Computed values

Q: What does isotropic Eliashberg theory in r2SCAN give for orthorhombic TaPt2 (space group Cmcm, orthorhombic)?
A: The T_c (iso. Eliashberg, r2SCAN) is 0.2 K.

Q: What does isotropic Eliashberg theory in r2SCAN give for trigonal LuScMo2C4 (space group P-3m1, trigonal)?
A: The T_c (iso. Eliashberg, r2SCAN) is 31.6 K.

Task: estimate the isotropic Eliashberg theory in r2SCAN result for orthorhombic HoYRu2B4 (space group Pmc21, orthorhombic).
Answer: T_c (iso. Eliashberg, r2SCAN) 21.1 K

Task: estimate the isotropic Eliashberg theory in r2SCAN result for orthorhombic LaBi2 (space group Cmce, orthorhombic).
Answer: T_c (iso. Eliashberg, r2SCAN) 0.0 K

As measured, La4As3 (I-43d) has a superconducting temperature of 0.65 K (anti-Th3P4 type).
Q: What does isotropic Eliashberg theory in r2SCAN give for cubic La4As3 (space group I-43d, cubic)?
A: The T_c (iso. Eliashberg, r2SCAN) is 5.4 K.

Task: estimate the isotropic Eliashberg theory in r2SCAN result for orthorhombic NiBe2Al4 (space group Cmcm, orthorhombic).
Answer: T_c (iso. Eliashberg, r2SCAN) 0.6 K

Task: estimate the isotropic Eliashberg theory in r2SCAN result for tetragonal Ti2Ge (space group I4/mmm, tetragonal).
Answer: T_c (iso. Eliashberg, r2SCAN) 6.6 K

Task: estimate the isotropic Eliashberg theory in r2SCAN result for rhombohedral Ti4VMo3C8 (space group R-3m, rhombohedral).
Answer: T_c (iso. Eliashberg, r2SCAN) 10.9 K

Q: What does isotropic Eliashberg theory in r2SCAN give for orthorhombic Pr2GaAl2Ge (space group Pmm2, orthorhombic)?
A: The T_c (iso. Eliashberg, r2SCAN) is 0.2 K.

Task: estimate the isotropic Eliashberg theory in r2SCAN result for Pd4BH2 (space group Cmmm).
Answer: T_c (iso. Eliashberg, r2SCAN) 0.2 K

Q: What does isotropic Eliashberg theory in r2SCAN give for orthorhombic Ac3ThBi4 (space group Cmmm, orthorhombic)?
A: The T_c (iso. Eliashberg, r2SCAN) is 0.0 K.

Task: estimate the isotropic Eliashberg theory in r2SCAN result for AcBi2 (space group C2/m).
Answer: T_c (iso. Eliashberg, r2SCAN) 0.7 K

Q: What does isotropic Eliashberg theory in r2SCAN give for tetragonal Ag7TlSe (space group P4/nmm, tetragonal)?
A: The T_c (iso. Eliashberg, r2SCAN) is 0.0 K.

Q: What does isotropic Eliashberg theory in r2SCAN give for orthorhombic Sr2Pt2Ag (space group Immm, orthorhombic)?
A: The T_c (iso. Eliashberg, r2SCAN) is 0.0 K.

Q: What does isotropic Eliashberg theory in r2SCAN give for orthorhombic Ti4ZnB6 (space group Cmmm, orthorhombic)?
A: The T_c (iso. Eliashberg, r2SCAN) is 0.0 K.

Task: estimate the isotropic Eliashberg theory in r2SCAN result for Sc3Ti5N8 (space group R-3m).
Answer: T_c (iso. Eliashberg, r2SCAN) 3.7 K

Q: What does isotropic Eliashberg theory in r2SCAN give for CoBe8Ga (space group R-3m)?
A: The T_c (iso. Eliashberg, r2SCAN) is 1.2 K.

Q: What does isotropic Eliashberg theory in r2SCAN give for hexagonal Nb3C2Se (space group P63/mmc, hexagonal)?
A: The T_c (iso. Eliashberg, r2SCAN) is 1.3 K.

Q: What does isotropic Eliashberg theory in r2SCAN give for TiAl3-type TaPd3?
A: The T_c (iso. Eliashberg, r2SCAN) is 0.0 K.

As measured, WP (Pnma) has a superconducting temperature of 0.84 K (by electrical resistivity, on a single crystal).
Q: What does isotropic Eliashberg theory in r2SCAN give for MnP-type WP?
A: The T_c (iso. Eliashberg, r2SCAN) is 1.2 K.

Task: estimate the isotropic Eliashberg theory in r2SCAN result for NbAl3B8 (space group P6/mmm).
Answer: T_c (iso. Eliashberg, r2SCAN) 3.1 K

Task: estimate the isotropic Eliashberg theory in r2SCAN result for trigonal Ti2TaS6 (space group P-31m, trigonal).
Answer: T_c (iso. Eliashberg, r2SCAN) 0.7 K

Task: estimate the isotropic Eliashberg theory in r2SCAN result for orthorhombic Ti6SiC4 (space group Cmcm, orthorhombic).
Answer: T_c (iso. Eliashberg, r2SCAN) 0.0 K

Task: estimate the isotropic Eliashberg theory in r2SCAN result for La2PbSe (space group P4/mmm).
Answer: T_c (iso. Eliashberg, r2SCAN) 0.0 K